PBEsol predicts that ordered Mg₀.₅Cd₀.₅GeP₂ (I-4) has an atomic volume of 22 Å^3/atom.
MACE-MPA-0 (machine-learned potential) gives wurtzite aluminum nitride (P6₃mc) an atomic volume of 11 Å^3/atom. When it is measured, the volume is 10.43 Å³/atom (diffraction).
PET-OMat-S (machine-learned potential) gives AsIn₂Mg (Cm) an atomic volume of 25 Å^3/atom.
PET-OMat-S (machine-learned potential) gives CVW (P3m1) an atomic volume of 12 Å^3/atom.
SevenNet-0 (machine-learned potential) gives ordered Nb₄NiSn₀.₅Si₀.₅ (P422) an atomic volume of 17 Å^3/atom.
SevenNet-0 (machine-learned potential) gives Al₂Co₂Ga (P3m1) an atomic volume of 14 Å^3/atom.
PBE+D3(BJ) predicts that NbWTe4 (Pmn21) has an atomic volume of 25 Å^3/atom.
PBEsol predicts that NaH (Fm-3m) has an atomic volume of 14 Å^3/atom. Experimentally, NaH (Fm-3m) has a volume of 14.53 Å³/atom (diffraction).
PBEsol gives Ti3In (Imm2) an atomic volume of 18 Å^3/atom.
PBE predicts that B1 aluminum arsenide has an atomic volume of 19 Å^3/atom. When AlAs (F-43m) is measured, the volume is 22.67 Å³/atom (diffraction).
LDA predicts that ordered Al₀.₇₅Ga₀.₂₅P₀.₅As₀.₅ (Pm) has an atomic volume of 21 Å^3/atom.
PBEsol predicts that Fe4Co (R-3m) (remark: doubtful) has an atomic volume of 10 Å^3/atom.
PBEsol gives CoPd (R-3m) an atomic volume of 13 Å^3/atom.
SevenNet-0 (machine-learned potential) gives TiClF (P63/mmc) an atomic volume of 21 Å^3/atom.
PET-MAD-S 1.6 (machine-learned potential) predicts that NbMo2 (P-3m1) has an atomic volume of 16 Å^3/atom.
PBE+D3(BJ) predicts that B4N2AsP (P1) (remark: doubtful: it relaxed to a cell whose proportions differ from the given one's by over 8%) has an atomic volume of 10 Å^3/atom.
PET-OMAD-S (machine-learned potential) gives CSiTi₂ (Imm2) an atomic volume of 12 Å^3/atom.
MACE-MPA-0 (machine-learned potential) predicts that ordered Ge₀.₇₅Si₀.₂₅ (P6₃mc) has an atomic volume of 23 Å^3/atom.
PBEsol gives ordered Ga₀.₅Al₀.₅N (P3m1) an atomic volume of 11 Å^3/atom.
PBE predicts that CrSe₂Ti (P-3m1) has an atomic volume of 18 Å^3/atom.
PET-OMAD-S (machine-learned potential) predicts that ordered SnS₀.₂Se₀.₈ (R-3m) has an atomic volume of 26 Å^3/atom.
PET-OMat-S (machine-learned potential) predicts that CHfNTi (R3m) has an atomic volume of 11 Å^3/atom.
PBEsol predicts that ordered Co₂Hf₀.₅Zr₀.₅Si₂ (C2/m) has an atomic volume of 13 Å^3/atom.
PET-OMat-S (machine-learned potential) gives yttrium dodecaboride (YB₁₂) (Fm-3m) an atomic volume of 8 Å^3/atom. In the lab, it shows a volume of 8.11 Å³/atom (diffraction).